r2SCAN gives dicesium dimolybdate (Cs2Mo2O7) in P21/c, #14 a formation enthalpy of -2.23 eV per atom. In the lab, Cs2Mo2O7 (alpha, monoclinic, P21/c) shows a formation enthalpy of -2302 kJ/mol (powder, 298.15 K, solution calorimetry).
PBEsol gives ThSe in Fm-3m a formation enthalpy of -1.60 eV per atom.
r2SCAN gives CuInGe2P4 in Pc, #7 a formation enthalpy of -0.19 eV per atom.
r2SCAN predicts that triiron silicide (Fe3Si) in P63/mmc, #194 has a formation enthalpy of -0.16 eV per atom. When Fe3Si (Fm-3m) is measured, the formation enthalpy is -94.1 kJ/mol (298 K).
r2SCAN gives BaTe2O5 in P21/c a formation enthalpy of -1.66 eV per atom.
r2SCAN+rVV10 gives AgSnBSe4 in I-4, #82 a formation enthalpy of -0.26 eV per atom.
r2SCAN+rVV10 predicts that LiGe2SbTe4 in Cmmm has a formation enthalpy of -0.26 eV per atom.
r2SCAN gives KSrTaO4 in I4mm a formation enthalpy of -2.98 eV per atom.
r2SCAN gives Sr6Si2NH in R3, #146 a formation enthalpy of -0.36 eV per atom.
r2SCAN gives Ba2CuZn in R3m, #160 a formation enthalpy of -0.12 eV per atom.
r2SCAN+rVV10 predicts that lithium fluorosulfate (LiSO3F) in C2/m, #12 has a formation enthalpy of -1.96 eV per atom.
r2SCAN gives Na2TiN2 in Ibam, #72 a formation enthalpy of -0.89 eV per atom.
PBEsol gives B2 YCu a formation enthalpy of -0.22 eV per atom. Experimentally, YCu (Pm-3m) has a formation enthalpy of -39 kJ/mol.
r2SCAN predicts that Y4PdGa12 in Im-3m, #229 has a formation enthalpy of -0.64 eV per atom.
r2SCAN+rVV10 gives LiPCl6 in R-3, #148 a formation enthalpy of -1.02 eV per atom.
r2SCAN predicts that Ca2NiSe in Cmcm has a formation enthalpy of -1.14 eV per atom.